formula	space group	system	method	remark	result	observed
Hf3S3Te2Se	P31m	-	r2SCAN	doubtful: it includes the strain energy of another functional's geometry	E_f -1.48 eV atom⁻¹	-
BeBr2	P3121	Au substituting for Be, 1 in 9	MACE-MPA-0+D3(BJ) (machine-learned potential)	-	substitution energy E_sub 2.97 eV	-
PbZnO2	P4mm	2D slab, layer number N = 1	HSE06	doubtful	conduction band minimum below the vacuum level 1.97 eV	-
Cu3In2AlO6	C2/m	-	MACE-MPA-0+D3(BJ) (machine-learned potential)	-	E_f -1.54 eV atom⁻¹	-
1T-SnSe2	-	2D slab, 4-layer slab	r2SCAN+rVV10	-	ionization energy 6.19 eV	-
brookite (TiO2)	-	(010) surface plane, thickness t = 13.8 Å	SevenNet-0 (machine-learned potential)	-	surface energy γ 0.76 J/m2	TiO2 (brookite, Pbca): mean surface energy = 1 J/m² (calorimetry)
ordered InSe0.5S0.5	Cm	2D slab, layer number N = 1	PBE+D3(BJ)	doubtful	conduction band minimum below the vacuum level 4.46 eV	-
Ga2AlSb3	Imm2	(100) surface plane, thickness t = 6.5 Å	HSE06	-	conduction band minimum below the vacuum level 4.70 eV	-
CrB-type VB	-	(001) surface plane, thickness t = 8.9 Å	r2SCAN	-	work function φ 3.94 eV	-
BaNi2As2	C2/m	-	PBEsol	-	cell volume per atom 19.5 Å^3/atom	-
MgCuAl2	-	(001) film, about 14 Å thick, with Ge for the outermost Al	PBE	-	work function φ 4.52 eV	-
MgGeO3	C2/m	(100) surface, 18.5 Å film	r2SCAN	-	calculated band gap Eg 3.44 eV	bulk MgGeO3 (Pbca): optical gap = 5.68 eV (polycrystal, 295 K, diffuse reflectance)